{"formula": "InGaAl2Sb4", "sg": "P-42m", "xc": "DFT (PBE)", "elastic constant C33 [GPa]": 68.44, "elastic constant C44 [GPa]": 32.89}
{"formula": "GaAl2N3", "sg": "#8", "case": "Cm order with 39% unlike pairs", "xc": "DFT (PBE)", "remark": "doubtful: it includes the strain energy of another functional's geometry", "energy of formation [eV/atom]": -1.01}
{"formula": "ordered In0.5Al0.5YN2", "sg": "#115", "case": "+1% uniaxial strain along [100]", "xc": "GW (G0W0@PBE)", "calculated band gap [eV]": 0.74}
{"formula": "α-PbO2-type MgH2", "case": "started as Pca21", "xc": "DFT (PBEsol)", "volume [Å³/atom]": 9.8, "lab value": "MgH2 (P42/mnm): volume = 10.27 Å³/atom (diffraction)"}
{"formula": "MgSeO4", "sg": "#63", "xc": "HSE06 hybrid DFT", "calculated smallest direct gap [eV]": 5.275}
{"formula": "PtBi", "sg": "#221", "xc": "SCAN", "volume [Å³/atom]": 20.9, "lab value": "PtBi (P63/mmc): volume = 22.13 Å³/atom (diffraction)"}
{"formula": "cubic perovskite PbMoO3", "sg": "#221", "case": "at 2 GPa", "xc": "PET-OMAD-S (machine-learned potential)", "volume [Å³/atom]": 12.5}
{"formula": "Na2PF", "sg": "#143", "case": "+1.5% uniaxial strain along [0001], other dimensions held", "xc": "DFT (PBEsol)", "mean distance to the nearest neighbour [Å]": 2.193, "shortest distance from P to its first shell of neighbours [Å]": 1.900, "longest distance from P to its first shell of neighbours [Å]": 2.080}
{"formula": "TiSn3O8", "sg": "#71", "case": "-1.5% uniaxial strain along [100]", "xc": "DFT (PBE)", "volume [Å³/atom]": 12.1}
{"formula": "Mg14AgSb", "sg": "#187", "case": "-2% uniaxial strain along [0001]", "xc": "r2SCAN meta-GGA", "density of states within about 0.4 eV of the Fermi level [states/eV per atom]": 0.358, "uniaxial stress, positive in tension [GPa]": -1.758}
{"formula": "Mn2Ni4ZnSi", "sg": "#166", "case": "on the lattice of Mn2Ni4HgSi", "xc": "DFT (PBEsol)", "mean distance to the nearest neighbour [Å]": 2.465, "mean distance from the Zn site to its 14 nearest neighbours [Å]": 2.694}
{"formula": "Ge3Si3N8", "sg": "P-6", "case": "+2% biaxial strain in the (0001) plane", "xc": "HSE06@PBE", "calculated smallest direct gap [eV]": 4.263}